Computed values

formula, space group, case, expt., functional, remark, result
1T-hafnium diselenide, P-3m1, -4.5% (0001) biaxial strain, -, PBE+D3(BJ), -, "energy relative to the unstrained cell 45.96 meV/atom; mean in-plane stress, positive in tension -6.646 GPa"
ordered GaSb0.8As0.2, R3m, -, -, SevenNet-l3i5 (machine-learned potential), -, energy of formation -0.16 eV per atom
MoCdSr2S6, I4/m, -, -, DFT-PBEsol, -, density 4.355 g/cm³; mean distance to the nearest neighbour 2.521 Å; lattice constant a 6.443 Å; lattice constant c 10.58 Å; mean distance from the Mo site to its 6 nearest neighbours 2.391 Å
In3PAs2, Pmm2, -, -, r2SCAN+D3(BJ), -, mean electron mass 0.03 electron masses
KGaCuAs2, P-4m2, -, -, DFT-PBEsol, doubtful, density of states within about 0.2 eV of the Fermi level 0.190 states/eV per atom
Mo2WNb2, C2/m, +2.4% uniaxial deformation along [010], -, DFT-PBEsol, -, "density of states within about 0.2 eV of the Fermi level 0.534 states/eV per atom; energy relative to the unstrained cell 6.443 meV/atom; uniaxial stress, positive in tension 5.627 GPa"
SbSBr (antimony sulfobromide), Pnma, +0.75% (001) biaxial strain, unstrained SbSBr (Pnma): volume = 26.75 Å³/atom (diffraction), PET-OMAD-S+D3(BJ) (machine-learned potential), -, volume 24.2 Å³ per atom
bcc iron, -, -, "shear modulus = 82 GPa (α, 293 K), Young's modulus = 210 GPa (99% Fe), C11 = 233 GPa (single crystal, 293 K)", DFT-PBE, -, density of states within about 0.2 eV of the Fermi level 0.968 states/eV per atom; mean Fermi velocity 3.972 10⁵ m/s; spin polarisation near the Fermi level 45.84 %; shear modulus (Hill average) 81.27 GPa; Young's modulus (Hill average) 212.7 GPa; elastic constant C11 268.5 GPa
2H-gallium phosphide, -, -, "GaP (cubic, F-43m): bulk modulus = 89 GPa", LAK, -, bulk modulus 97 GPa
VTiO4, I-4m2, relaxed from F222, -, DFT-PBE, -, density of states within about 0.4 eV of the Fermi level 0.440 states/eV per atom; spin polarisation near the Fermi level 88.89 %; largest spin moment on one atom 0.929 μB
ordered LaAuGe0.5Sn0.5, P3m1, -, -, DFT-PBEsol, doubtful: it includes the strain energy of another functional's geometry, energy of formation -0.84 eV per atom
cubic barium titanate, Pm-3m, -, -, LDA (VWN), doubtful, hole mass (harmonic mean over directions) 1.150 m_e
AlGaInSb3, Imm2, +2% (100) biaxial strain, -, DFT-PBEsol, -, volume 31.6 Å³ per atom
CdZnTe2, R3m, at 1 GPa, -, bond-order (force field), -, lowest optical phonon at the zone centre (negative if imaginary) 62.21 cm⁻¹
In2Ag, R3m, -, In2Ag (I4/mcm): volume = 22.17 Å³/atom (diffraction), DFT (LDA), -, volume 21.5 Å³ per atom
B2 ZnAu, -, -, a = 3.146 Å (B2 (CsCl type)), DFT-PBEsol, -, lattice constant a 3.134 Å; density 14.15 g/cm³; mean distance to the nearest neighbour 2.714 Å
Al4SbAs3, P-43m, +1.5% biaxial strain in the (001) plane, -, MACE-MPA-0+D3(BJ) (machine-learned potential), -, lowest optical phonon at the zone centre (negative if imaginary) 84.95 cm⁻¹
SnZrSr2O6, P4/m, +2% (001) biaxial strain, -, AM05, -, mean electron mass 0.43 electron masses
ordered Ba0.5Sr0.5TiO3, R3m, +2% (0001) biaxial strain, -, PET-OMat-S+D3(BJ) (machine-learned potential), -, "energy relative to the unstrained cell 9.707 meV/atom; mean in-plane stress, positive in tension 5.858 GPa"
Ag3KSe2, C2/m, +2.4% (010) biaxial strain, -, DFT-PBEsol, -, "energy relative to the unstrained cell 4.723 meV/atom; mean in-plane stress, positive in tension 1.320 GPa"
Sc2B3N5, C2, -, -, DFT-PBEsol, doubtful, mean electron mass 1.38 electron masses
rock salt titanium carbide, Fm-3m, -, -, DFT-PBEsol, -, density of states within about 0.2 eV of the Fermi level 0.152 states/eV per atom; mean Fermi velocity 5.622 10⁵ m/s
BaSrHf2O6, Fm-3m, -, -, DFT-r2SCAN, -, volume 14.1 Å³ per atom
BeGeSb2, P3m1, -, -, DFT-PBEsol, -, density of states within about 0.2 eV of the Fermi level 0.164 states/eV per atom; mean Fermi velocity 4.941 10⁵ m/s
Co2YSi2, I4/mmm, -, -, DFT-PBE, -, density of states within about 0.2 eV of the Fermi level 0.532 states/eV per atom
Hg6S2Se3Te, P3m1, -, -, MACE-MPA-0 (machine-learned potential), -, bulk modulus 40 GPa
AlCuSSe, Cc, -, -, PET-MAD-S 1.6+D3(BJ) (machine-learned potential), -, shear modulus (Hill average) 31.00 GPa; Young's modulus (Hill average) 82.11 GPa; Poisson's ratio (Hill average) 0.325; longitudinal speed of sound in a polycrystal 5.280 km/s; transverse speed of sound in a polycrystal 2.691 km/s; elastic Debye temperature 333.3 K
LaBMnO5, P31, -, -, DFT-r2SCAN, -, net moment 0.38 μB per atom
LaRu3GeSi, P-6c2, -, -, DFT-r2SCAN, doubtful: it includes the strain energy of another functional's geometry, energy of formation -0.56 eV per atom
WVS2Te2, P-6m2, -, -, optB86b-vdW, -, density of states within about 0.2 eV of the Fermi level 0.401 states/eV per atom; spin polarisation near the Fermi level -32.32 %; largest spin moment on one atom 0.683 μB
corundum-type In2O3, R-3c, -2% biaxial strain in the (0001) plane, -, DFT-PBEsol, -, strain normal to the (0001) plane 2.257 %
T1-phase NaNbO3, Cmcm, -, "NaNbO3 (Pbcm): optical gap = 3.5 eV (at an unstated temperature, by electron energy-loss spectroscopy, on a polycrystal)", HSE06@PBE, -, calculated band gap 3.62 eV